In3ScO6 (R32) was studied in MACE-MPA-0 (machine-learned potential), where its shear modulus (VRH average) equals 64.64 GPa, its Young's modulus E in the Hill approximation equals 170.5 GPa, its max. Γ phonon freq. (computed cell) equals 604.3 cm⁻¹, its energy difference ΔE with respect to the R3 ordered configuration equals -3.716 meV per atom, its ν$_{H}$ equals 0.319 and its v$_{L}$ (polycrystal) equals 6.248 km/s.
SiGeO4 (Cmmm) was studied in MACE-MPA-0 (machine-learned potential), where its shear modulus (VRH average) equals 166.9 GPa and its Young's modulus E in the Hill approximation equals 408.4 GPa.
Within DFT (PBE), NaCl-type tin telluride is found to have a shear modulus (VRH average) of 26.65 GPa, a Young's modulus E in the Hill approximation of 66.94 GPa, an elastic stiffness c11 of 121.2 GPa, an elastic stiffness c12 of 7.98 GPa, an elastic stiffness c44 of 15.22 GPa and a ν$_{H}$ of 0.256. Experimentally, it has a shear modulus of 19.7 GPa (ultrasonic pulse echo), a Young's modulus of 51.2 GPa (ultrasonic pulse echo), a C11 of 112.5 GPa (298 K), a C12 of 7.5 GPa (298 K), a C44 of 9.7 GPa (single crystal) and a Poisson's ratio of 0.267 (isotropic average of measured elastic constants).
Within PET-MAD-S 1.6 (machine-learned potential), monoclinic ordered W$_{0.5}$Mo$_{0.5}$Ge$_{0.75}$Si$_{1.25}$ (Pm) is found to have a shear modulus (VRH average) of 159.2 GPa, a Young's modulus E in the Hill approximation of 371.4 GPa, a ν$_{H}$ of 0.166, a v$_{L}$ (polycrystal) of 6.608 km/s, a transverse sound velocity v$_{t}$ of the polycrystalline aggregate of 4.181 km/s and a Debye temperature Θ$_{D}$ from the average sound velocity of 568.9 K.
monoclinic Li$_{2}$TaBiN$_{4}$ (C2/m) was studied in MACE-MPA-0 (machine-learned potential), where its shear modulus (VRH average) equals 54.87 GPa, its Young's modulus E in the Hill approximation equals 140.2 GPa, its ν$_{H}$ equals 0.278, its v$_{L}$ (polycrystal) equals 4.722 km/s, its transverse sound velocity v$_{t}$ of the polycrystalline aggregate equals 2.619 km/s and its Debye temperature Θ$_{D}$ from the average sound velocity equals 380.1 K.
Within MACE-MPA-0 (machine-learned potential), tetragonal Li$_{4}$PbSe$_{2}$I$_{2}$ (P4/mmm) is found to have a shear modulus (VRH average) of 11.71 GPa, a Young's modulus E in the Hill approximation of 30.76 GPa, an elastic stiffness c11 of 46.81 GPa, an elastic stiffness c12 of 22.71 GPa, an elastic stiffness c13 of 18.91 GPa and an elastic stiffness c33 of 35.93 GPa.
monoclinic TiPtS$_{4}$ (P2/m) was studied in PBE+D3(BJ), where its shear modulus (VRH average) equals 29.80 GPa, its Young's modulus E in the Hill approximation equals 73.65 GPa and its ν$_{H}$ equals 0.236.
Within PET-OMat-S (machine-learned potential), rhombohedral Ag$_{2}$CuO$_{2}$ (R$\bar{3}$m) is found to have a shear modulus (VRH average) of 21.89 GPa, a Young's modulus E in the Hill approximation of 61.95 GPa, an elastic stiffness c11 of 173.9 GPa, an elastic stiffness c12 of 94.71 GPa, an elastic stiffness c13 of 93.24 GPa and an elastic stiffness c33 of 180.5 GPa.
PbSiS4 (P-4m2) was studied in DFT-LDA, where its shear modulus (VRH average) equals 15.83 GPa, its Young's modulus E in the Hill approximation equals 41.51 GPa, its elastic stiffness c11 equals 121.3 GPa, its elastic stiffness c12 equals 7.96 GPa and its elastic stiffness c13 equals 22.36 GPa.
Within DFT (PBEsol), rutile hafnium oxide is found to have a shear modulus (VRH average) of 106.6 GPa, a Young's modulus E in the Hill approximation of 276.9 GPa, an elastic stiffness c11 of 284.1 GPa, an elastic stiffness c12 of 201.7 GPa and an elastic stiffness c13 of 157.6 GPa. In the lab, HfO2 (P21/c) shows a shear modulus of 109.2 GPa (powder, sonic resonance at room temperature). In the lab, HfO2 (monoclinic, P21/c) shows a Young's modulus of 240 GPa (298 K).
Within PET-OMAD-S (machine-learned potential), wurtzite lithium fluoride (P6$_{3}$mc) is found to have a shear modulus (VRH average) of 20.80 GPa, a Young's modulus E in the Hill approximation of 55.31 GPa, an elastic stiffness c11 of 86.01 GPa, an elastic stiffness c12 of 44.37 GPa, an elastic stiffness c13 of 41.13 GPa and an elastic stiffness c33 of 66.48 GPa. Measurements on LiF (Fm-3m) find a shear modulus of 49 GPa and a Young's modulus of 110 GPa.
Within MACE-MPA-0 (machine-learned potential), Al4PN3 (P-43m) is found to have a shear modulus (VRH average) of 70.91 GPa, a Young's modulus E in the Hill approximation of 184.2 GPa, an elastic stiffness c11 of 207.6 GPa, an elastic stiffness c12 of 125.2 GPa, an elastic stiffness c44 of 102.0 GPa and a ν$_{H}$ of 0.299.
tetragonal InAl$_{2}$P$_{3}$ (I$\bar{4}$m2) was studied in GFN1-xTB (tight binding), where its shear modulus (VRH average) equals 31.31 GPa, its Young's modulus E in the Hill approximation equals 81.80 GPa, its elastic stiffness c11 equals 118.7 GPa, its elastic stiffness c12 equals 37.09 GPa, its elastic stiffness c13 equals 56.94 GPa and its elastic stiffness c33 equals 93.81 GPa.
rhombohedral Ge$_{5}$Si$_{9}$ (R3m) was studied in Tersoff (force field), where its shear modulus (VRH average) equals 55.05 GPa, its Young's modulus E in the Hill approximation equals 137.0 GPa, its elastic stiffness c11 equals 172.0 GPa, its elastic stiffness c12 equals 53.69 GPa, its elastic stiffness c13 equals 43.37 GPa and its elastic stiffness c33 equals 180.2 GPa.
orthorhombic ordered Si$_{0.5}$Ge$_{0.5}$ (Imm2) was studied in SevenNet-0 (machine-learned potential), where its shear modulus (VRH average) equals 32.79 GPa, its Young's modulus E in the Hill approximation equals 85.03 GPa, its ν$_{H}$ equals 0.297, its hardness (Vickers, empirical estimate) equals 4.951 GPa, its v$_{L}$ (polycrystal) equals 5.443 km/s and its transverse sound velocity v$_{t}$ of the polycrystalline aggregate equals 2.926 km/s.
rock-salt YN (Fm-3m) was studied in DFT (PBE), where its shear modulus (VRH average) equals 120.9 GPa, its Young's modulus E in the Hill approximation equals 289.5 GPa, its elastic stiffness c11 equals 314.5 GPa, its elastic stiffness c12 equals 81.62 GPa and its elastic stiffness c44 equals 124.0 GPa.
cubic magnesium telluride (Fm$\bar{3}$m) (started as P3121) was studied in PBE+D3(BJ), where its shear modulus (VRH average) equals 36.34 GPa, its Young's modulus E in the Hill approximation equals 89.31 GPa, its elastic stiffness c11 equals 111.5 GPa, its elastic stiffness c12 equals 26.63 GPa, its elastic stiffness c44 equals 32.76 GPa and its relative energy (rocksalt phase = 0) equals 1.84 meV per atom.
Within SevenNet-l3i5 (machine-learned potential), trigonal LiSbSeTe (P3m1) is found to have a shear modulus (VRH average) of 11.62 GPa, a Young's modulus E in the Hill approximation of 30.45 GPa, an elastic stiffness c11 of 49.91 GPa, an elastic stiffness c12 of 24.15 GPa, an elastic stiffness c13 of 14.27 GPa and an elastic stiffness c33 of 39.61 GPa.
rhombohedral PbSi$_{5}$N$_{8}$ (R$\bar{3}$m) was studied in PET-OMat-S (machine-learned potential), where its shear modulus (VRH average) equals 182.9 GPa, its Young's modulus E in the Hill approximation equals 431.4 GPa, its elastic stiffness c11 equals 532.8 GPa, its elastic stiffness c12 equals 104.6 GPa, its elastic stiffness c13 equals 87.14 GPa and its elastic stiffness c33 equals 412.1 GPa.
Within SevenNet-0 (machine-learned potential), rhombohedral Sn$_{5}$Ga$_{3}$ (R$\bar{3}$m) (remark: doubtful: it relaxed to a cell whose proportions differ from the given one's by over 8%) is found to have a shear modulus (VRH average) of 3.87 GPa, a Young's modulus E in the Hill approximation of 11.28 GPa, a ν$_{H}$ of 0.458, a v$_{L}$ (polycrystal) of 2.745 km/s, a transverse sound velocity v$_{t}$ of the polycrystalline aggregate of 0.767 km/s and a Debye temperature Θ$_{D}$ from the average sound velocity of 88.69 K.
trigonal ordered In$_{0.5}$Ga$_{0.5}$CuO$_{2}$ (P$\bar{3}$m1) was studied in MACE-MPA-0 (machine-learned potential), where its shear modulus (VRH average) equals 43.81 GPa, its Young's modulus E in the Hill approximation equals 118.1 GPa, its elastic stiffness c11 equals 176.9 GPa, its elastic stiffness c12 equals 83.60 GPa, its elastic stiffness c13 equals 87.23 GPa and its elastic stiffness c33 equals 336.9 GPa.
beta-tin nitride (P6$_{3}$/m) was studied in PET-OMat-S (machine-learned potential), where its shear modulus (VRH average) equals 29.45 GPa, its Young's modulus E in the Hill approximation equals 81.09 GPa, its elastic stiffness c11 equals 149.4 GPa, its elastic stiffness c12 equals 98.64 GPa, its elastic stiffness c13 equals 64.86 GPa and its elastic stiffness c33 equals 240.0 GPa. Experiment gives Sn3N4 (γ, spinel, Fd-3m) a shear modulus of 64 GPa (nanoindentation).
rhombohedral InAlO$_{3}$ (R$\bar{3}$c) was studied in MACE-MPA-0 (machine-learned potential), where its shear modulus (VRH average) equals 49.84 GPa, its Young's modulus E in the Hill approximation equals 136.6 GPa, its elastic stiffness c11 equals 288.2 GPa, its elastic stiffness c12 equals 233.2 GPa, its elastic stiffness c13 equals 80.22 GPa and its elastic stiffness c33 equals 262.4 GPa.
Within DFT (PBEsol), rocksalt germanium selenide (Fm$\bar{3}$m) is found to have a shear modulus (VRH average) of 49.55 GPa, a Young's modulus E in the Hill approximation of 119.1 GPa, an elastic stiffness c11 of 187.9 GPa, an elastic stiffness c12 of 5.91 GPa, an elastic stiffness c44 of 32.19 GPa and a ν$_{H}$ of 0.202.